Q: What does GFN1-xTB (tight binding) give for AlGa9In2N12 (P31m)?
A: The isotropic aggregate VP is 5.375 km/s, the polycrystalline transverse sound velocity is 2.913 km/s and the ΘD (elastic) is 406.2 K.

Q: What does MACE-MPA-0 (machine-learned potential) give for Mg(Ag) (site 1 of 2) in Ag3BrCl2 (Immm) (1 out of 15)?
A: The energy of substitution is -2.81 eV.

Q: What does LDA give for the (110) Al2PtRh surface (P4/mmm) (t_film = 8.8 Å)?
A: The work function is 4.81 eV.

Q: What does LDA give for the (10-10) Al5Mo surface (P6322) (t_film = 12.7 Å)?
A: The work function is 4.25 eV.

Q: What does LDA give for AlCdInO4 (Imma) (remark: doubtful)?
A: The reciprocal of the direction-averaged inverse hole effective mass is 1.376 m₀.

Task: estimate the LDA result for Al(Sn) (next to 5 S and 1 Se) in S3SeSn2 (Imm2) (with 25% aluminum).
Answer: calculated HOMO-LUMO gap 0.000 eV

Q: What does r²SCAN+rVV10 give for the (001) Al2Cu surface (C2/m) (t_film = 9.0 Å)?
A: The work function is 4.22 eV.

Task: estimate the PBEsol result for Nb(Ti) in BaTiO3 (barium titanate) (Pmm2) (1-in-8 doping, with -3% equibiaxial strain parallel to (100)).
Answer: a-axis length 3.844 angstrom, lattice constant b 4.067 angstrom, lattice parameter c 3.939 angstrom, average of the 6 shortest interatomic distances from the doping site 1.982 angstrom and lattice volume change on a per-atom basis 0.478 %

Q: What does LDA give for Hf(Y) (site 3 of 3) in O6ScY3 (R3) (1 out of 9)?
A: The calculated maximum bandgap in the neighbourhood of the Fermi energy is 4.276 eV and the calculated HOMO-LUMO gap is 0.000 eV.

Experimentally, CdGaInS4 (P3m1) has a volume of 24.13 Å³/atom (diffraction).
Q: What does r2SCAN give for CdGaInS4 (Ama2)?
A: The mean atomic volume is 24.8 Å³/atom.

Task: estimate the PET-OMAD-S+D3(BJ) (machine-learned potential) result for the (100) SSe2Zn3 surface (Cmc21) (t_film = 11.7 Å).
Answer: E_surf 0.64 J/m²

Q: What does HSE06@PBE give for the (010) Ga3In2P5 surface (Cm) (t_film = 8.0 Å)?
A: The ionization potential is 5.75 eV.

Task: estimate the PBEsol result for B(Si) in alpha-cristobalite silica (P43212) (with 12.5% boron).
Answer: net magnetic moment of the simulation cell (spin only) 1 Bohr magnetons and largest on-site spin moment 0.142 Bohr magnetons

Task: estimate the PBE+D3(BJ) result for Cr(Nb) in NbS3SeW (P3m1) (1 out of 4).
Answer: electronic DOS in a window of about ±0.4 eV centered on the Fermi energy 0.297 states/eV per atom, degree of spin polarisation around EF -27.92 %, net magnetic moment of the simulation cell (spin only) 2.128 Bohr magnetons and largest on-site spin moment 1.319 Bohr magnetons

Task: estimate the RPBE result for neutral C(i) in Mo3N4W (P-3m1) (32 atoms per supercell, pure elements as reference) (remark: doubtful: it includes the strain energy of another functional's geometry).
Answer: ΔEf 5.27 eV

Task: estimate the PBEsol result for neutral Hf(Sn) (site 2 of 2) in HfO8Sn3 (Cmmm) (24 atoms per supercell, pure elements as reference) (remark: doubtful: it includes the strain energy of another functional's geometry).
Answer: ΔEf -5.40 eV

As measured, Sn3Y (Pm-3m) has a = 4.667 Å (experimental value quoted from Kawashima et al.).
Q: What does r2SCAN give for AuCu3-type Sn3Y (Pm-3m)?
A: The a-axis length is 4.696 angstrom.

Q: What does LDA give for Zn2CdF2Br4 (I4/mmm)?
A: The mean atomic volume is 23.4 Å³/atom.

Task: estimate the PBEsol result for the (100) GeO4Si surface (P21) (t_film = 4.4 Å).
Answer: conduction band minimum below the vacuum level 4.37 eV

Q: What does LDA give for a 2D sheet of In2Te5 (diindium pentatelluride) (Cmc21) (number of layers: 1)?
A: The E_f is -0.10 eV per atom.

In the lab, bulk SnS (orthorhombic puckered-layer (Pmcn), Pnma) shows a smallest direct gap of 1.28 eV (300 K, polarized reflection/transmission).
Task: estimate the HSE06 result for a 2D sheet of herzenbergite (tin monosulfide) (3 ML).
Answer: calculated minimum vertical band gap 1.959 eV

Q: What does PET-OMat-S (machine-learned potential) give for the (11-20) N2NbTa surface (P-6m2) (t_film = 5.8 Å)?
A: The E_surf is 2.61 J/m².

Task: estimate the PBEsol result for NaCrO2 (C2/m).
Answer: a-axis length 5.049 angstrom, lattice constant b 2.983 angstrom and lattice parameter c 5.608 angstrom

Task: estimate the PBE result for neutral Si(Pt) in PtSiZr (Pnma) (24-atom simulation cell).
Answer: average displacement of first-nearest-neighbor atoms away from the defect site 0.006 angstrom and largest host-atom relaxation distance 0.221 angstrom